DFT (r2SCAN) run on Ta5VFe4 (No. 123) finished: R(450 nm) = 55 %, R(550 nm) = 54 %, R(633 nm) = 57 %, R(650 nm) = 57 %
r2SCAN+rVV10 run on C34H22S4 (C2/m) finished: V/N = 10.8 A^3/atom; vs experimental value: volume 11.16 Å³/atom (150 K, diffraction)
r2SCAN+rVV10 shifted to the HSE06 gap run on Sb3NS3 (No. 176) finished: long-wavelength limit of the optical refractive index n∞ = 3.98, optical dielectric constant = 15.9, long-wavelength birefringence = 2.539, Δn at 589 nm = 0.809, E_onset (direct absorption, α = 1/μm) = 1.32 eV, theoretical E_onset − Eg = 0.04 eV
r2SCAN+rVV10 run on KAgClF (P63mc) finished: ΔEf = -1.75 eV per atom
DFT (r2SCAN) run on SrLa8Co2 (No. 12) finished: ρ × λ (worst axis) = 37.2 ×10⁻¹⁶ Ω m²
DFT (r2SCAN) run on La3NiFeS7 (No. 173) finished: average La Bader charge = 1.95 e, average Ni Bader charge = 0.83 e, average Fe Bader charge = 1.22 e, average S Bader charge = -1.13 e
DFT (r2SCAN) run on NiZnSi (No. 129) (remark: metallic, and in good metals electrons carry most of the heat) finished: Pugh ratio (K/G) = 2.71, compressional wave velocity = 5.49 km/s, transverse sound velocity = 2.73 km/s, mean sound speed = 3.07 km/s, T_Debye = 387 K, minimal lattice thermal conductivity (k_min) = 1.1 W/(m K)
DFT (r2SCAN) run on Th6Mn23-type Yb6Fe23 finished: imaginary dielectric function ε2 (interband only) at 0.5 eV = 99, imaginary dielectric function ε2 (interband only) at 0.75 eV = 50, imaginary dielectric function ε2 (interband only) at 1 eV = 41, imaginary dielectric function ε2 (interband only) at 1.25 eV = 29, imaginary dielectric function ε2 (interband only) at 1.5 eV = 23, imaginary dielectric function ε2 (interband only) at 2 eV = 18
DFT (r2SCAN) run on V3W3Cr (No. 2) finished: unscreened plasma frequency = 4.98 eV, Fermi velocity vF (rms) = 4.36 ×10⁵ m/s, ρ0 × λ = 9.88 ×10⁻¹⁶ Ω m², minimum plasma energy ħω_p = 4.56 eV, max. plasma freq. = 5.38 eV, ρ × λ (best axis) = 8.76 ×10⁻¹⁶ Ω m²
DFT (r2SCAN) run on Nb4Ir5Ga (No. 47) finished: real part of the dielectric function at 633 nm = 10, imaginary part of the dielectric constant at a wavelength of 633 nm = 27
r2SCAN+rVV10 run on BaSrRhP (Amm2) finished: minimum rhodium–phosphorus bond distance d_min = 2.42 Å, minimum strontium–phosphorus bond distance d_min = 2.98 Å, minimum barium–rhodium bond distance d_min = 2.99 Å
r2SCAN+U run on MnTe6O13 (No. 148) finished: elastic constant C15 = -5.2 GPa
DFT (r2SCAN) run on C15H16N4O2 (No. 9) finished: bandgap (r2SCAN, SOC not included) = 3.49 eV
r2SCAN+rVV10 run on fibrous red P (P-1) finished: energy separation ΔE to the next valence band = 0.03 eV
r2SCAN+rVV10 run on C13H18Cl2FeN4O (No. 1) finished: average N Bader charge = -1.29 e, average H Bader charge = 0.12 e, average Fe Bader charge = 1.43 e, average C Bader charge = 0.34 e, average O Bader charge = -1.26 e, average Cl Bader charge = -0.74 e
r2SCAN shifted to the HSE06 gap run on K3Gd(BO3)2 (No. 58) finished: long-wavelength limit of the optical refractive index n∞ = 1.64, optical dielectric constant = 2.69, n at 589 nm = 1.66, long-wavelength birefringence = 0.035, Δn at 589 nm = 0.037, Abbe number Vd = 53
DFT (r2SCAN) run on TlPrMo2O8 (No. 126) finished: average Tl Bader charge = 0.84 e, average Pr Bader charge = 2.36 e, average Mo Bader charge = 2.73 e, average O Bader charge = -1.08 e
DFT (r2SCAN) run on BaSrLaBiO6 (No. 7) finished: elastic constant C46 = 6.6 GPa
hybrid DFT (HSE06) run on VP2O6 (No. 15) finished: max. abs. magnetic moment per V atom (within atomic spheres) = 2.25 μB
r2SCAN+rVV10 run on RbTl2TaI8 (P2/m) finished: ΔEf = -0.74 eV per atom
DFT (r2SCAN) run on Tl5YF8 (No. 82) finished: electron effective mass mn* (density of states) = 3.9 mₑ, effective density of states at the conduction band edge at 300 K = 1.9e+20 cm⁻³, splitting between the lowest and second-lowest conduction bands = 0.23 eV, valence-band hole effective mass = 1.4 mₑ, DOS effective mass m*_DOS (holes) = 1.4 mₑ, effective density of states for holes at T = 300 K = 4.1e+19 cm⁻³
r2SCAN+rVV10 run on C22H16N2O14 (No. 2) finished: electron effective mass mn* (density of states) = 16 mₑ, effective density of states at the conduction band edge at 300 K = 1.6e+21 cm⁻³, splitting between the lowest and second-lowest conduction bands = 0.40 eV, valence-band hole effective mass = 25 mₑ, DOS effective mass m*_DOS (holes) = 14 mₑ, effective density of states for holes at T = 300 K = 1.4e+21 cm⁻³
r2SCAN shifted to the HSE06 gap+SOC run on LiBiZnF6 (No. 163) finished: E_onset (direct absorption, α = 1/μm) = 5.22 eV, theoretical E_onset − Eg = 0.06 eV, E_onset (direct absorption, α = 10/μm) = 5.43 eV, direct optical absorption coefficient α at λ = 589 nm = 0.00 per μm, ideal solar cell efficiency η (thickness L = 0.5 μm, direct absorption) = 0.0 %
DFT (r2SCAN) run on Zr4NiPt (No. 97) finished: Vzz at the Zr nucleus = -8.06 ×10²¹ V/m², Zr quadrupolar asymmetry parameter ηQ = 0.73, Zr quadrupolar coupling constant CQ (absolute value) = 34.3 MHz, highest nuclear quadrupole resonance frequency of zirconium = 9.48 MHz